crystal, symmetry, case, method, remark, result, observed
ordered Rb0.5Li0.5Br, P4/nmm, -, GGA-PBEsol, -, static permittivity 8.1, -
ScAgGa, P-6m2, +0.75% axial strain in the [1-100] direction, r²SCAN, -, mean transverse strain -0.221 %, -
trigonal barium disilicide, P-3m1, "(11-20) biaxial strain, ε_∥ = -2.25%, ε_⊥ = 0", HSE, -, calculated band gap 0.00 eV, "unstrained BaSi2 (phase not stated): band gap = 1.3 eV (indirect, approximate)"
K2NaH2F, Cmcm, -, vdW-DF-cx, -, energy of mixing from K3H2F and Na3H2F in the I4/mmm structure 23.69 meV/atom, -
Ni3Sn4, C2/m, at 5 GPa, r²SCAN, -, lattice constant a 12.01 Å; lattice constant b 4.004 Å; lattice constant c 5.142 Å; density 9.067 g/cm³; mean distance to the nearest neighbour 2.552 Å; shortest distance from Ni to its first shell of neighbours 2.502 Å, "Ni3Sn4 (C2/m): a = 12.214, b = 4.06, c = 5.219 Å (diffraction, on the paper's own axes); Ni3Sn4 (C2/m) at ambient pressure: density = 8.65 g/cm³ (298 K)"
Sb2S2Se, R-3m, at 2 GPa, r2SCAN+D3(BJ), without LO-TO splitting, top optical phonon 293 cm-1, -
Ca2SnS3, P-3m1, -, LDA, -, energy of formation -1.71 eV/atom, -
ordered In0.75Al0.25As, P3m1, fixed In3AlP4 cell, SCAN+rVV10, -, calculated smallest direct gap 0.974 eV, -
Ba3In2O6, I4/mmm, "+2% biaxial strain in the (110) plane, other dimensions held", GGA-PBEsol, -, static permittivity 38.8, -
Pb3SnSe2Te2, R3m, -, rev-vdW-DF2, doubtful: the gap is so narrow that the bands may be crossed or inverted, calculated smallest direct gap 0.141 eV, -
ordered Hf0.25Ti0.75NBr, Pm, -, r2SCAN+D3(BJ), -, mean distance from Ti to its 4 nearest neighbours 2.018 Å; mean distance from Hf to its 4 nearest neighbours 2.118 Å, -
Co5IrNi3, P31m, -, GGA-PBEsol, without LO-TO splitting, top optical phonon 285 cm-1, -
TlTeS, P1, "biaxial ε_∥ = +1.5%, (001) plane", GGA-PBEsol, without LO-TO splitting, top optical phonon 315 cm-1, -
FrRbAg2Se2, C2/m, -, PET-MAD-S 1.6+D3(BJ) (machine-learned potential), -, highest zone-centre vibration of the computed cell 169.6 cm⁻¹, -
Ti6Mo2CuNi3, I4mm, -, GGA-PBEsol, -, volume 14.0 Å³/atom, -
Li2TlAsI6, R-3, +2% axial strain in the [0001] direction, WC, -, volume 36.6 Å³/atom, -